Calculated properties

[PET-OMAD-S (machine-learned potential)] trigonal GeSn2SSe2 in P3m1 (remark: without LO-TO splitting): top zone-centre optical mode = 201 cm^-1
[MACE-MPA-0 (machine-learned potential)] epsilon-FeSi-type NiSi: cell volume per atom = 11.2 Å3/atom [experiment: NiSi (Pnma): volume 12.09 Å³/atom (diffraction)]
[DFT (PBEsol)] 4H-Si in P63/mmc, +1% biaxial strain in the (11-20) plane: m_e* = 0.31 m_0 [experiment: unstrained Si (Fd-3m): electron mass 0.26 mₑ (a conductivity mass)]
[DFT (PBE)] monoclinic Pb2GeSi5 in Cm, on the lattice of Sn2GeSi5 (remark: doubtful): electronic DOS in a window of about ±0.2 eV centered on the Fermi energy = 0.085 states/eV per atom
[r²SCAN+D4] rhombohedral NaAuC2N2 in R-3: cell volume per atom = 16.8 Å3/atom
[GFN1-xTB (tight binding)] ZrSe2, two-dimensional crystal: lowest optical-branch frequency at the BZ center (negative for an imaginary mode) = 113.4 cm^-1
[DFT (PBE)] trigonal Sn2GeSeTe2 in P-3m1, -0.5% biaxial strain in the (10-10) plane: cell volume per atom = 28.9 Å3/atom
[DFT (PBEsol)] Au4InBi in R3, -1.5% uniaxial strain along [0001] (remark: doubtful): total energy per atom referenced to zero strain = 0.727 meV atom⁻¹
[DFT (PBEsol)] monoclinic SnCdGe2N4 in Cm: cell volume per atom = 13.5 Å3/atom
[MACE-MPA-0 (machine-learned potential)] rhombohedral TaZrSi2 in R-3m: enthalpy of formation = -0.44 eV per atom
[DFT (PBEsol)] TaMoS2Se2, two-dimensional crystal, +2% biaxial strain in its plane: mean NN distance = 2.463 Å, thickness between the outermost atoms = 3.252 Å, smallest first-neighbour distance of tantalum = 2.450 Å, longest Ta bond length in the first coordination shell = 2.602 Å
[DFT (PBEsol)] wurtzite InAs in P63mc, -2% biaxial strain in the (0001) plane: unit-cell parameter a = 4.213 Å, unit cell dimension c = 7.145 Å, density ρ = 5.739 g/cm³, mean NN distance = 2.607 Å, smallest first-neighbour distance of indium = 2.607 Å, longest In bond length in the first coordination shell = 2.635 Å [experiment: unstrained InAs (cubic, F-43m): density 5.667 g/cm³ (300 K); unstrained InAs (wurtzite, P63mc): a = 4.274 Å]
[DFT (PBEsol)] cubic Ca3AsF3 in Pm-3m: compression modulus = 47 GPa
[DFT (PBEsol)] Co3In2S2 in R-3m: enthalpy of formation = -0.41 eV per atom
[DFT (PBE)] cubic perovskite BaRuO3 (remark: doubtful): cell volume per atom = 13.5 Å3/atom [experiment: BaRuO3 (R-3m): volume 13.78 Å³/atom (diffraction)]
[DFT (PBE)] rhombohedral Al4HfZrC5 in R3m, -2% biaxial strain in the (11-20) plane: electronic DOS in a window of about ±0.4 eV centered on the Fermi energy = 0.155 states/eV per atom, total energy per atom referenced to zero strain = 12.40 meV atom⁻¹, mean in-plane stress σ_∥ (positive = tensile) = -8.504 GPa